Simulation summary

HfSiSe in P4/nmm by PBE+D3(BJ)-ATM+SOC => V/N 17.7 Å³/atom [observed: volume = 18.27 Å³/atom (diffraction)]